Computed values

We ran PBE on MnP-type FeP (Pnma) and found that its cell volume per atom is 11.3 Å³/atom. In the lab, FeP (Pnma) shows a volume of 11.80 Å³/atom (diffraction).

We ran PET-OMat-S (machine-learned potential) on tetragonal Ba$_2$O$_6$PbTi (P4/mmm) (at p = 16 GPa) and found that its cell volume per atom is 13.4 Å³/atom.

We ran PBEsol+D3(BJ) on Na2Ba2H3F3 (P-4m2) (at 3 GPa) and found that its cell volume per atom is 13.6 Å³/atom.

We ran PBE on trigonal CoCuPt (P3m1) (remark: not the ground state) and found that its cell volume per atom is 13.2 Å³/atom.